{"formula": "Ti6Bi2P", "case": "(10-10) film, about 12 Å thick (on the ordered crystal's own axes)", "xc": "r2SCAN", "workfunction [eV]": 3.99}
{"formula": "Ga2Se5", "sg": "I4/m", "xc": "PBEsol", "volume per atom [Å³ per atom]": 23.8}
{"formula": "Cl₆CrNaTl₂", "sg": "P3̄m1, trigonal", "xc": "PBEsol", "elastic stiffness constant C44 [GPa]": 3.73, "maximum site-projected spin moment [Bohr magnetons]": 2.720, "Hill-averaged Poisson ratio": 0.241, "polycrystalline P-wave velocity [km/s]": 2.166, "v_t (polycrystal) [km/s]": 1.265, "elastic-constant Debye temperature T_D [K]": 137.9}
{"formula": "BaCdPdRh", "sg": "Pmn2₁, orthorhombic", "xc": "r²SCAN+D3(BJ)", "electronic DOS in a window of about ±0.4 eV centered on the Fermi energy [states/eV per atom]": 0.594}
{"formula": "La₈P₃Se₅", "sg": "R3̄m, rhombohedral", "case": "neutral vacant Se site (Va_Se) (site 1 of 3), 32-atom supercell, elemental reference states", "xc": "PBEsol", "E_form [eV]": 4.72}
{"formula": "Cr₃MnPt₁₂", "sg": "Im3̄m, cubic", "xc": "PBEsol", "net spin moment [μB/atom]": 0.75}
{"formula": "NaCl-type neptunium nitride", "xc": "OFR2", "electronic DOS in a window of about ±0.4 eV centered on the Fermi energy [states/eV per atom]": 1.803, "spin polarisation near the Fermi level [%]": 64.84, "maximum site-projected spin moment [Bohr magnetons]": 2.662, "measured": "ordered moment = 1.4 μB (polycrystal, for Np)"}
{"formula": "AgLa₃Mg₂", "sg": "C2/m, monoclinic", "case": "substitutional Zr impurity at the La site (Zr_La) (next to 4 Ag, 6 La and 4 Mg), 1 out of 12", "xc": "rev-vdW-DF2", "electronic DOS in a window of about ±0.4 eV centered on the Fermi energy [states/eV per atom]": 1.053}
{"formula": "C₂GaHf₄Te", "sg": "Amm2, orthorhombic", "xc": "N12", "electronic DOS in a window of about ±0.4 eV centered on the Fermi energy [states/eV per atom]": 0.281}
{"formula": "Te₄Zr₅", "sg": "I4/m, tetragonal", "xc": "PBEsol", "volume per atom [Å³ per atom]": 24.3, "measured": "volume = 24.74 Å³/atom (293 K, diffraction)"}
{"formula": "Au₅Sc(010) surface", "sg": "C2/m, monoclinic", "case": "8.1 Å thin film", "xc": "r2SCAN", "electronic DOS in a window of about ±0.2 eV centered on the Fermi energy [states/eV per atom]": 0.455}
{"formula": "calcium pyrovanadate(110) surface", "sg": "C2/m, monoclinic", "case": "11.2 Å thin film", "xc": "r2SCAN", "E_vac − E_CBM [eV]": 3.36}
{"formula": "CoNi3B2", "sg": "Fmm2", "xc": "r2SCAN", "net spin moment [μB/atom]": 0.24}
{"formula": "Mn3Fe3Ge2", "sg": "P-6m2", "case": "neutral B interstitial, 24-atom cell", "xc": "PBEsol+DMFT", "highest long-lived on-site d-electron moment in the paramagnetic (PM) phase [Bohr magnetons]": 2.836, "largest equal-time local magnetic moment of any d shell [Bohr magnetons]": 3.198}
{"formula": "Al₆Ni₅Ru(010) surface", "sg": "Cmmm, orthorhombic", "case": "6.1 Å thin film", "xc": "LDA", "electronic DOS in a window of about ±0.2 eV centered on the Fermi energy [states/eV per atom]": 0.496}
{"formula": "GaIr₂LaTi(100) surface", "sg": "I4̄m2, tetragonal", "case": "8.1 Å thin film", "xc": "optB88-vdW", "remark": "doubtful: it includes the strain energy of another functional's geometry", "surface energy per unit area [J/m2]": 1.77}
{"formula": "BaMg", "case": "film, in (101) orientation,, with a thickness of about 12 Å", "xc": "v2-sregTM", "workfunction [eV]": 2.55}
{"formula": "C15 Co₂Nb", "case": "substitutional Pb impurity at the Nb site (Pb_Nb), 1 out of 8", "xc": "OFR2", "electronic DOS in a window of about ±0.4 eV centered on the Fermi energy [states/eV per atom]": 1.435}
{"formula": "CrOs₂S₈W₅", "sg": "P1, triclinic", "xc": "r2SCAN", "electronic DOS in a window of about ±0.4 eV centered on the Fermi energy [states/eV per atom]": 0.401, "Hill shear modulus [GPa]": 79.53, "E_Hill [GPa]": 202.8, "energy of mixing ΔE_mix (reference states: W₃OsS₄ and Cr₃OsS₄, both in space group P1̄) [meV/atom]": 3.806, "Hill-averaged Poisson ratio": 0.275, "polycrystalline P-wave velocity [km/s]": 4.919}
{"formula": "Mg₂O₃Zn(100) surface", "sg": "Cmc2₁, orthorhombic", "case": "4.9 Å thin film", "xc": "HSEsol", "remark": "doubtful: it includes the strain energy of another functional's geometry", "surface energy per unit area [J/m2]": 1.53}
{"formula": "AlAu(001) surface", "sg": "P4/nmm, tetragonal", "case": "21.0 Å thin film", "xc": "WC", "workfunction [eV]": 4.26}
{"formula": "Ca₃N₃W(0001) surface", "sg": "P6₃/m, hexagonal", "case": "5.0 Å thin film", "xc": "r2SCAN", "remark": "doubtful: the reference from which the result counts may be unsound", "surface energy per unit area [J/m2]": 0.71}
{"formula": "N₆Ta₃TiW₂", "sg": "P3m1, trigonal", "xc": "LDA (VWN)", "electronic DOS in a window of about ±0.4 eV centered on the Fermi energy [states/eV per atom]": 0.376, "maximum site-projected spin moment [Bohr magnetons]": 0.000}
{"formula": "lithium indium diphosphate", "sg": "P2₁, monoclinic", "case": "neutral vacant O site (Va_O) (site 2 of 7), 44 atoms per supercell", "xc": "GW (G0W0 from r²SCAN)", "theoretical largest gap near E_F [eV]": 6.538, "theoretical ε(lowest unoccupied) − ε(highest occupied) [eV]": 6.538}